compound; space group; case; functional; remark; result; measured
Cd4Zn4S7Se; P3m1; -; PET-OMat-S (machine-learned potential); -; elastic stiffness constant C44 19.79 GPa; -
K5NI2; P4/mmm, #123; -; SevenNet-0 (machine-learned potential); -; volume per atom 39 A^3/atom; -
Pb3Si3CGe5; P3m1; -; LDA; -; E_f 0.4 eV atom⁻¹; -
ScSbSe2Te; -; atomically thin sheet; TPSS; doubtful; IP 4.7 eV; -
La2PdNiSi4; Amm2; -; TPSS; -; calculated electronic band gap 0.0 eV; -
vacancy-ordered double perovskite cesium chlorostannate; -; -; LDA; -; calculated electronic band gap 2.2 eV; optical gap = 3.97 eV (cubic vacancy-ordered double perovskite, powder, UV-visible reflectance/absorption)
Mo3Ni; Pm-3m; -; PBEsol; -; "near-Fermi-level density of states (DOS, window half-width ≈ 0.2 eV) 0.806 states/eV per atom; mean Fermi velocity ⟨vF⟩ 5.407 10⁵ m/s; elastic stiffness constant C44 147.7 GPa"; -
Fe2Co5Ni; P4/mmm, #123; -; EAM (force field); -; volume per atom 11 A^3/atom; -